Calculations on Ga3Al2P4As in Cm (+1% uniaxial strain along [001]) with DFT-LDA (remark: doubtful) yield a m<sub>e</sub>* of 0.36 m₀.

With r²SCAN+D3(BJ), we obtain for monoclinic In<sub>2</sub>GaAlN<sub>4</sub> (indium gallium aluminum nitride) in #6 (+2% [001] uniaxial strain) a cell volume per atom of 13 Å³ per atom.

With PBE+D3, we obtain for Sb2Se2Te in R-3m (remark: doubtful: the gap is so narrow that the bands may be crossed or inverted) a calculated lowest direct band-gap energy E<sub>dir</sub> of 0.115 eV.

Calculations on TiMoN2 in Pmm2 with SevenNet-0 (machine-learned potential) (remark: without LO-TO splitting) yield a highest phonon wavenumber at q = 0 (without LO–TO splitting) of 523 1/cm.

With DFT-LDA, we obtain for β-tridymite silica in #194 (+2.4% [11-20] uniaxial strain) a calculated lowest direct band-gap energy E<sub>dir</sub> of 5.230 eV. When unstrained SiO2 (P42/mnm) is measured, the optical gap is 8.75 eV (single crystal, 290 K, optical absorption threshold).

With r²SCAN, we obtain for monoclinic HfMoN<sub>2</sub> (hafnium molybdenum nitride) in #12 a mean distance d<sub>avg</sub> of the 6 nearest atoms from the Mo site of 2.196 Å.

With PET-OMAD-S (machine-learned potential), we obtain for hexagonal AsNbSe<sub>2</sub>Te<sub>2</sub> in #187 (remark: doubtful: it includes the strain energy of another functional's geometry) an E<sub>form</sub> of -0.3 eV atom⁻¹.

Calculations on a 2D sheet of NaSbSeTe (uniaxial Δa/a<sub>0</sub> = -1.2%, with a the shortest lattice vector) with RPBE yield an ionization potential (IP) of 4.8 eV.

With PBE0@PBE, we obtain for NaAuC2N2 in R-3 a calculated band gap of 3.3 eV.

With RPBE, we obtain for tetragonal Sr<sub>2</sub>SbF in #123 an E<sub>form</sub> of -2.2 eV atom⁻¹.

With r²SCAN, we obtain for orthorhombic intermetallic Co<sub>3</sub>Ag in #47 (ε<sub>biax</sub> = -3% in the (001) plane) an electronic density of states near the Fermi level (within about 0.2 eV) of 0.935 states/eV per atom, a mean Fermi velocity ⟨v<sub>F</sub>⟩ of 3.093 10⁵ m/s, a DOS spin polarization near E<sub>F</sub> of -73.27 % and a maximum atom-resolved spin moment of 1.875 μB.

With GGA-PBEsol, we obtain for orthorhombic In<sub>2</sub>AlN<sub>2</sub>As in #44 a ρ of 5.825 g/cc, a nearest-neighbor distance averaged over all atoms of 2.073 Å, a lattice parameter a of 3.670 Å, a lattice constant b of 10.57 Å, a unit-cell edge length c of 5.283 Å and a mean distance d<sub>avg</sub> of the 2 nearest atoms from the Al site of 1.889 Å.